[PET-OMAD-S (machine-learned potential)] MgZn2N2 (P-3m1, no. 164): elastic stiffness constant C44 = 73.86 GPa, Poisson's ratio (Voigt–Reuss–Hill average) = 0.308, polycrystalline longitudinal sound velocity = 6.231 km s⁻¹, polycrystalline transverse sound velocity = 3.284 km s⁻¹, ΘD (elastic) = 494.9 K
[PBEsol] ordered Sc0.5Al0.5N (P4/mmm, no. 123): theoretical smallest direct gap = 0.598 eV
[PBE] ordered Cd0.5Zn0.5Se0.75Te0.25 (Pmm2, no. 25), +3.6% shear strain between [001] and [010]: minimum optical phonon frequency ω_min at the Γ point (imaginary modes negative) = 38.32 cm-1
[PBE] GeSiN2O (Cm), -0.75% biaxial strain in the (001) plane: theoretical Eg = 3.50 eV
[PBE] Sr3HfRuO7 (I4mm), -0.8% biaxial strain in the (001) plane: unit cell dimension a = 4.020 angstrom, lattice parameter c = 20.92 angstrom, theoretical density = 6.431 g/cm³, mean nearest-neighbour distance = 2.157 angstrom, minimum first-shell coordination distance d_min of Sr = 2.426 angstrom, longest Sr bond length in the first coordination shell = 2.921 angstrom
[SevenNet-l3i5 (machine-learned potential)] Rb3Ta2NbO9 (P-3m1): elastic stiffness constant C44 = 131.7 GPa
[PW91] Li3Fe3NbO8 (R-3m, no. 166): net magnetic moment μ = 0.93 Bohr magnetons per atom
[LDA] wurtzite BN: elastic stiffness constant C33 = 1092 GPa, elastic stiffness constant C44 = 343.6 GPa, Poisson's ratio (Voigt–Reuss–Hill average) = 0.125, hardness (Vickers, empirical estimate) = 60.78 GPa, polycrystalline longitudinal sound velocity = 16.23 km s⁻¹, polycrystalline transverse sound velocity = 10.63 km s⁻¹; vs observed: Knoop hardness = 3400 kgf/mm² (wurtzite), longitudinal speed of sound = 16000 m/s, or 16 km/s (wurtzite, orientational average, inelastic X-ray scattering), transverse speed of sound = 11450 m/s (wurtzite, orientational average, inelastic X-ray scattering); BN (cubic, F-43m): Poisson's ratio = 0.15
[rev-vdW-DF2] InBN2 (R32, no. 155): formation energy per atom = -0.17 eV per atom
[rSCAN] Ge4SSe3 (Pm), +1.2% biaxial strain in the (001) plane: average electron effective mass = 0.26 mₑ
[r²SCAN] Au3Sb (P-6m2, no. 187) (remark: doubtful): Fermi velocity averaged over the Fermi surface = 10.22 10⁵ m/s
[LDA] CaMnSO2 (P4/mmm, no. 123), at 4 GPa: DOS within ~0.4 eV of EF = 0.301 states/eV per atom, maximum atom-resolved spin moment = 2.145 μ_B
[revPBE] ZrSiO4 (F-43m, no. 216): theoretical Eg = 5.11 eV; vs observed: ZrSiO4 (I41/amd): band gap = 7.1 eV (estimate from synchrotron-excited luminescence spectra)
[PBE] NbTe2, sheet, -1.2% biaxial strain in its plane: mean nearest-neighbour distance = 2.813 angstrom, thickness between the outermost atoms = 3.722 angstrom, minimum first-shell coordination distance d_min of Nb = 2.813 angstrom, longest Nb bond length in the first coordination shell = 2.813 angstrom
[PET-OMat-S+D3(BJ) (machine-learned potential)] ordered Cs0.5Rb0.5PbI3 (P4/mmm, no. 123): V/N = 49.7 A^3/atom
[PET-OMat-S (machine-learned potential)] CuBr2, freestanding sheet (remark: without LO-TO splitting): highest optical phonon frequency at Γ = 234 cm-1